Calculated properties

(1 1 0)-oriented VPtGa surface (space group I4mm, No. 107), 5.9 Å thick layer by r²SCAN -> vacuum work function 4.52 eV
Rb2Ag2ZrSe2Te2 (space group C2), Cs substituting for Rb, 1 in 8 by GGA-PBEsol (remark: doubtful: it includes the strain energy of another functional's geometry) -> substitution energy -0.10 eV
(10-11)-oriented SrO surface (space group P6_3/mmc, No. 194), 9.0 Å thick layer by HSE -> mean nearest-neighbor separation 2.362 Å, slab thickness d between the centres of the outermost atoms 7.608 Å, shortest interatomic distance 2.278 Å
PdZrSb2, (100) film, about 8 Å thick (on the ordered crystal's own axes), with Sn for the outermost Sb by HSE -> computed band gap 0.00 eV
Ag2CoAlF7 weberite, neutral missing fluorine atom (next to 1 Al), 44-atom simulation cell by r²SCAN50 (remark: doubtful) -> computed largest gap near EF 3.495 eV
HfGe (space group Fm-3m, No. 225), neutral missing hafnium atom, 32-atom host supercell, Ge-rich regime by r²SCAN -> defect formation enthalpy ΔHf 2.77 eV
Sr3Ag11 (space group C2/m, No. 12), calcium atom occupying a strontium lattice site (16-fold site), 1 out of 6 by HSE -> substitution energy 0.04 eV
Mg2Ag3In (space group P-3m1), (11-20) surface, 7.0 Å film by HSE (remark: doubtful) -> N(E) within ~0.2 eV of EF 0.382 states/eV per atom
CaPdAgSi2 (space group I-4m2), (100) surface, 8.4 Å film by r²SCAN -> vacuum work function 3.97 eV
Mo2PtAl9 (space group R3) by HSE -> N(E) within ~0.4 eV of EF 0.307 states/eV per atom
Mg2ZrNi9 (space group R-3m), Hf substituting for Zr, 1 in 4 by r²SCAN -> N(E) within ~0.4 eV of EF 0.860 states/eV per atom
La2CoRh3Pt6 (space group C2/m, No. 12) by GGA-PBEsol (remark: not the ground state) -> νH 0.312, longitudinal sound velocity vl (polycrystalline) 4.574 km s⁻¹, polycrystalline shear wave velocity 2.392 km s⁻¹, elastic-constant Debye temperature TD 307.2 K
(1 0 0)-oriented FeCo2Pt surface (space group I-4m2, No. 119), 5.4 Å thick layer by GGA-PBEsol -> computed band gap 0.00 eV
Hf3NbCN2 (space group I4mm) by r²SCAN -> computed band gap 0.00 eV
ordered In0.6Al0.4N (space group R-3m, No. 166), neutral missing nitrogen atom (site 3 of 3), 40-atom supercell, elemental reference states by TM (remark: doubtful: it includes the strain energy of another functional's geometry) -> defect formation enthalpy ΔHf 2.80 eV
K2NiF4-type K2ZnF4 by GW (G0W0@r²SCAN) -> computed largest gap near EF 8.556 eV, computed energy gap between occupied and unoccupied states 8.556 eV
ordered Sn0.5Ge0.5S0.75Se1.25 (space group Pm, No. 6), two-dimensional structure, 1-layer slab by rVV10 -> cleavage energy Ecl 0.38 J/m²
MgGeO3 (space group P21/m) by rev-vdW-DF2 -> volume 12.3 Å³/atom [measured: MgGeO3 (C2/c): volume 10.88 Å³/atom (293 K, diffraction)]
CdCoOS, slab cut parallel to the (100) plane, thickness: approx. 11 Å, indexing: ordered cell, substitution: Pb for outermost Cd by GGA-PBEsol -> mean nearest-neighbor separation 2.208 Å, vertical distance between the top and bottom atoms 9.958 Å, nearest-neighbor distance between a substituted site and the rest of the film 2.713 Å
(0 1 0)-oriented InAu2SnBi surface (space group C2/m, No. 12), 8.9 Å thick layer by HSE -> computed band gap 0.00 eV
(0 1 0)-oriented Ba2Cu3O5 surface (space group Immm, No. 71), 7.9 Å thick layer by HSE -> vacuum work function 4.09 eV
HfNiZn11 (space group P-1), neutral Zn vacancy (next to 1 Hf, 1 Ni and 12 Zn), 26-atom cell by HSE -> N(E) within ~0.4 eV of EF 0.283 states/eV per atom
Ni3V2O8 (space group Cmce, No. 64), platinum atom occupying a nickel lattice site (site 2 of 2), 1 out of 6 by r²SCAN+rVV10 -> total spin moment per cell 10 μB, largest atomic spin magnetic moment 1.637 μB
NbPd2 (space group Fmmm, No. 69) by GGA-PBEsol (remark: doubtful: it relaxed to a cell whose proportions differ from the given one's by over 8%) -> volume 15.6 Å³/atom